First-principles data

Crystal & Symmetry & Case & Method & Bulk elastic modulus [GPa] & expt. \\
\hline
Ga4TeSe2S & P3m1, No. 156 & P3m1 atomic arrangement with 25% mixed pairs & SevenNet-0+D3(BJ) (machine-learned potential) & 28 & - \\
alpha-germanium & - & - & PBEsol & 67 & bulk modulus = 77.2 GPa (isothermal) \\
ScSb3STe5 & R3m, No. 160 & - & MACE-MPA-0+D3(BJ) (machine-learned potential) & 36 & - \\
Al5B2N7 & R3m & - & PET-OMat-S (machine-learned potential) & 214 & - \\
GaIn4N5 & Imm2, No. 44 & - & PET-OMAD-S (machine-learned potential) & 137 & - \\
vanadium(III) nitride (VN) & Fm-3m, No. 225 & under 9 GPa & PBE & 355 & VN (B1, Fm-3m): bulk modulus = 268 GPa (film on MgO substrate) \\
Nb3Mo & Fm-3m & - & PBE & 193 & Nb0.75Mo0.25 (alloy, Im-3m): bulk modulus = 188.8 GPa (298 K, ultrasonic pulse superposition) \\
GaInN2 & P3m1, No. 156 & - & PBE & 139 & - \\